First-principles data

Al2B3N5 in Imm2, orthorhombic, pressure: 9 GPa by PBEsol (remark: without LO-TO splitting) → maximum zone-center phonon frequency (no LO-TO splitting) 1066 cm⁻¹
AlCdIr2 in P4/mmm, tetragonal, using the Ir2ZnAl cell parameters by HSE06 (remark: without LO-TO splitting) → maximum zone-center phonon frequency (no LO-TO splitting) 414 cm⁻¹
hexagonal lanthanum(III) oxide in P-3m1, trigonal by PBEsol (remark: without LO-TO splitting) → maximum zone-center phonon frequency (no LO-TO splitting) 439 cm⁻¹ [experiment: highest zone-centre phonon = 408 cm⁻¹ (single crystal, Raman spectroscopy)]
Ga3MgCa in I-4m2, tetragonal by PET-MAD-S 1.6 (machine-learned potential) (remark: without LO-TO splitting) → maximum zone-center phonon frequency (no LO-TO splitting) 262 cm⁻¹
SnTiZn2O6 in R3, rhombohedral by PBE0+SOC (remark: without LO-TO splitting) → maximum zone-center phonon frequency (no LO-TO splitting) 755 cm⁻¹
Ti2ZrO in Cmmm, orthorhombic by PBEsol (remark: without LO-TO splitting) → maximum zone-center phonon frequency (no LO-TO splitting) 544 cm⁻¹
AgAuSrBa in F-43m, cubic by PBEsol (remark: without LO-TO splitting) → maximum zone-center phonon frequency (no LO-TO splitting) 108 cm⁻¹
NbFeNiSi2 in I-4m2 by r2SCAN (remark: without LO-TO splitting) → maximum zone-center phonon frequency (no LO-TO splitting) 554 cm⁻¹
rhombohedral bismuth by PET-OMat-S (machine-learned potential) (remark: without LO-TO splitting) → maximum zone-center phonon frequency (no LO-TO splitting) 96 cm⁻¹ [experiment: highest zone-centre phonon = 2.9 THz (A7, A1g mode, pump-probe coherent phonon)]
Al2InPAs2 in P3m1, trigonal, -1% axial strain in the [0001] direction by r2SCAN (remark: without LO-TO splitting) → maximum zone-center phonon frequency (no LO-TO splitting) 428 cm⁻¹
lead metaniobate (PbNb2O6) in C2/m, monoclinic by r2SCAN (remark: without LO-TO splitting) → maximum zone-center phonon frequency (no LO-TO splitting) 834 cm⁻¹
Cd2BaSb in P4mm, tetragonal by PBEsol (remark: without LO-TO splitting) → maximum zone-center phonon frequency (no LO-TO splitting) 128 cm⁻¹
HfSi2GeO8 in Cmmm, orthorhombic by PBEsol (remark: without LO-TO splitting) → maximum zone-center phonon frequency (no LO-TO splitting) 887 cm⁻¹
Ba2CoGa in R3m by HSE06 (remark: without LO-TO splitting) → maximum zone-center phonon frequency (no LO-TO splitting) 165 cm⁻¹
IrRuW2 in I4/mmm, tetragonal by PBEsol (remark: without LO-TO splitting) → maximum zone-center phonon frequency (no LO-TO splitting) 209 cm⁻¹
SnCuLiMgS4 in I-4, tetragonal, (001) biaxial strain, ε = +1% by r2SCAN (remark: without LO-TO splitting) → maximum zone-center phonon frequency (no LO-TO splitting) 377 cm⁻¹
Si3Sb4 in P6_3/m, hexagonal by PBEsol (remark: without LO-TO splitting) → maximum zone-center phonon frequency (no LO-TO splitting) 336 cm⁻¹
InAl5As4Bi2 in P3m1, trigonal by PBEsol (remark: without LO-TO splitting) → maximum zone-center phonon frequency (no LO-TO splitting) 344 cm⁻¹
LiLaSe2 in P-3m1 by PBEsol (remark: without LO-TO splitting) → maximum zone-center phonon frequency (no LO-TO splitting) 319 cm⁻¹
GaInS2Se in Cmc2_1, orthorhombic, ε = -2.25% along [010], all other strain components zero by rVV10 (remark: without LO-TO splitting) → maximum zone-center phonon frequency (no LO-TO splitting) 356 cm⁻¹
Ti2NbSi2 in P4/mbm, -1.5% uniaxial strain along [110] by HSE06 (remark: without LO-TO splitting) → maximum zone-center phonon frequency (no LO-TO splitting) 484 cm⁻¹
AgCa in Cmcm, orthorhombic by PBEsol (remark: without LO-TO splitting) → maximum zone-center phonon frequency (no LO-TO splitting) 181 cm⁻¹
NiRu5 in P-6m2, hexagonal by PBEsol (remark: without LO-TO splitting) → maximum zone-center phonon frequency (no LO-TO splitting) 275 cm⁻¹
AlCuNi in Cmcm, orthorhombic by PBEsol (remark: without LO-TO splitting) → maximum zone-center phonon frequency (no LO-TO splitting) 344 cm⁻¹